formula, space group, case, method, Debye temperature Θ_D from the average sound velocity [K], measured
MoTa, "P4/nmm, #129", -, GGA-PBEsol, 354.2, -
ordered MoAs0.5Sb0.5, "P-6m2, #187", -, GGA-PBEsol, 410.9, -
InBPSb, "P3m1, #156", -, GGA-PBEsol, 352.9, -
ordered Cs0.5Li0.5F, "P4/mmm, #123", -, GGA-PBEsol, 240.1, -
magnesite (MgCO3), R-3c, -, GGA-PBEsol, 743.2, "Debye temperature = 746.8 K (single crystal, 298 K, from elastic constants, Hill average from single-crystal elastic constants, ultrasonic pulse)"
InN, -, "(0001) biaxial strain, ε = +2.4%", GGA-PBEsol, 375.2, unstrained InN (P63mc): Debye temperature = 660 K (298 K)
AlLi, "Fd-3m, #227", in the unit cell of LiZn, GGA-PBEsol, 665.8, -
CdS, "Cmc21, #36", -, GGA-PBEsol, 216.5, CdS (P63mc): Debye temperature = 219 K
In2NP, "P3m1, #156", -, GGA-PBEsol, 287.1, -
Li4HCl3, Pm-3m, -, PET-OMAD-S (machine-learned potential), 478.5, -
hexagonal close-packed Lu, -, P = 1.5 GPa, GGA-PBEsol, 205.7, "Lu (P63/mmc) at ambient pressure: Debye temperature = 183.2 K (calorimetric, at 0 K)"
BeZnS2, P-4m2, -, GGA-PBEsol, 476.0, -
Ru, -, P = 1.5 GPa, GGA-PBEsol, 578.9, Ru (P63/mmc) at ambient pressure: Debye temperature = 600 K (0 K)
ZnSe, -, -, Stillinger-Weber (force field), 265.7, "Debye temperature = 273 K (from elastic constants, from measured elastic constants)"
Sr6SnPbO2, Fm-3m, -, GGA-PBE, 278.5, -
TiZrGe, "R3m, #160", -, GGA-PBEsol, 290.3, -
TaNbC2, R-3m, -, GGA-PBEsol, 664.4, -
AlBN2, "P-4m2, #115", -, GGA-PBEsol, 1193, -
tetragonal GeS2, "I-42d, #122", -, GGA-PBEsol, 241.6, GeS2 (amorphous): Debye temperature = 170 K (low-temperature limit)
ordered PbTe0.5Se0.5, "P4/mmm, #123", -, GGA-PBEsol, 193.3, -
Rb4I3F, Pm-3m, -, DFT-LDA, 131.4, -
InBP2, R3m, -, GGA-PBEsol, 397.5, -
NbRuRhAl, P4mm, -, GGA-PBEsol, 432.1, -
HfTaC2, "P4/mmm, #123", in the unit cell of TaNbC2, GGA-PBEsol, 614.7, -
In, I4/mmm, -, GGA-PBEsol, 89.86, Debye temperature = 108 K
WBeO4, "F-43m, #216", -, GGA-PBEsol, 347.9, -
Cu2AgRh, "P4/mmm, #123", -, r2SCAN meta-GGA, 292.4, -
MoTaW2, P4mm, -, GGA-PBEsol, 365.6, -
Cu2La, "P6/mmm, #191", -, GGA-PBEsol, 204.4, -
NbZrSi, "P3m1, #156", -, r2SCAN meta-GGA, 328.1, -
MoVNb, "I4mm, #107", -, GGA-PBEsol, 314.0, -
AuY, "Pm-3m, #221", in the unit cell of YCu, r2SCAN meta-GGA, 233.9, -